DFT results

Q: What does DFT-PBEsol give for ZnGeN2 in R-3m (remark: doubtful)?
A: The static dielectric constant κ is 58.0.

Task: estimate the DFT-PBEsol result for CaAl$_{2}$Se$_{4}$ in I-4, #82.
Answer: static dielectric constant κ 11.2

Task: estimate the DFT-PBEsol result for BeZnS$_{2}$ in P-4m2, #115.
Answer: static dielectric constant κ 8.3

Task: estimate the DFT-PBEsol result for TiPdGe in F-43m.
Answer: static dielectric constant κ 26.3

Q: What does DFT-PBEsol give for GaYN$_{2}$ in P-4m2, #115?
A: The static dielectric constant κ is 13.5.

Q: What does DFT-PBEsol give for BeMgZnTe$_{3}$ in P3m1, #156?
A: The static dielectric constant κ is 9.6.

Task: estimate the DFT-PBEsol result for TiSiC$_{2}$ in P3m1, #156 (remark: doubtful).
Answer: static dielectric constant κ 23.2

Q: What does DFT-PBEsol give for BeCdZnTe$_{3}$ in P3m1, #156 (remark: doubtful)?
A: The static dielectric constant κ is 10.9.

Task: estimate the DFT-PBEsol result for NaCl-type calcium sulfide (pressurized to 2 GPa).
Answer: static dielectric constant κ 11.1
When CaS (Fm-3m) at ambient pressure is measured, the static permittivity is 9.3.

Q: What does DFT-PBE give for Li$_{4}$SeS in R-3m, #166 (superlattice period 1 + 1)?
A: The static dielectric constant κ is 8.1.

Task: estimate the DFT-PBEsol result for Li$_{8}$TeO$_{3}$ in Pm-3m, #221.
Answer: static dielectric constant κ 93.1

Task: estimate the DFT-PBEsol result for delafossite copper aluminum oxide in R-3m, #166 (pressurized to 12 GPa).
Answer: static dielectric constant κ 9.6
When CuAlO2 (R-3m) at ambient pressure is measured, the static permittivity is 9.3 (single crystal, in the basal plane, infrared reflectance and fringe fit).

Q: What does DFT-PBEsol give for zinc-blende beryllium telluride (pressurized to 6 GPa)?
A: The static dielectric constant κ is 8.5.

Task: estimate the DFT-PBEsol result for CdZn2SSe2 in I-4m2 (remark: doubtful).
Answer: static dielectric constant κ 10.5

Q: What does DFT-PBEsol give for Ca$_{2}$MoWO$_{8}$ in I-4, #82?
A: The static dielectric constant κ is 11.8.

Task: estimate the DFT-PBEsol result for Sc$_{2}$InN$_{3}$ in P-3m1, #164.
Answer: static dielectric constant κ 44.8

Q: What does DFT-PBEsol give for ScInYN$_{3}$ in P3m1, #156?
A: The static dielectric constant κ is 45.7.

Task: estimate the DFT-PBEsol result for Ag2SiO3 in Cmcm (remark: doubtful).
Answer: static dielectric constant κ 10.3

Task: estimate the DFT-PBEsol result for InGaBN$_{3}$ in Imm2, #44 (remark: doubtful).
Answer: static dielectric constant κ 21.8

Q: What does DFT-PBEsol give for HfSiC$_{2}$ in R3m, #160 (remark: doubtful)?
A: The static dielectric constant κ is 17.0.

Q: What does DFT-PBEsol give for NaLi$_{3}$Br$_{4}$ in Pm-3m, #221 (remark: doubtful)?
A: The static dielectric constant κ is 17.5.

Q: What does DFT-PBEsol give for Cu$_{4}$IBr$_{3}$ in P-43m, #215 (remark: doubtful)?
A: The static dielectric constant κ is 9.1.

Q: What does DFT-PBEsol give for YTaO4 in I41/amd?
A: The static dielectric constant κ is 12.3.

Q: What does DFT-PBEsol give for ScInN$_{2}$ in P4/mmm, #123 (-3% equibiaxial strain in (001)) (remark: doubtful)?
A: The static dielectric constant κ is 84.6.

Task: estimate the DFT-PBEsol result for CaHgO2 in R-3m.
Answer: static dielectric constant κ 7.8

Task: estimate the DFT-PBEsol result for GaP (gallium phosphide) (-1% equibiaxial strain in (111)).
Answer: static dielectric constant κ 12.5
In experiments on unstrained GaP (zincblende, F-43m), the static permittivity is 11.1 (300 K).

Q: What does DFT-PBEsol give for NbFeAs in F-43m?
A: The static dielectric constant κ is 40.6.

Q: What does DFT-PBEsol give for β-sodium azide?
A: The static dielectric constant κ is 4.9.
As measured, it has a static permittivity of 6.4.

Task: estimate the DFT (LDA) result for half-Heusler HfPtGe.
Answer: static dielectric constant κ 20.1

Q: What does DFT-PBEsol give for K$_{2}$SrC$_{2}$O$_{6}$ in R-3m, #166?
A: The static dielectric constant κ is 7.2.

Q: What does DFT-PBEsol give for Ga$_{3}$BP$_{4}$ in P-43m, #215 (remark: doubtful)?
A: The static dielectric constant κ is 12.7.

Q: What does DFT-PBEsol give for ScAlAs$_{2}$ in P3m1, #156?
A: The static dielectric constant κ is 13.4.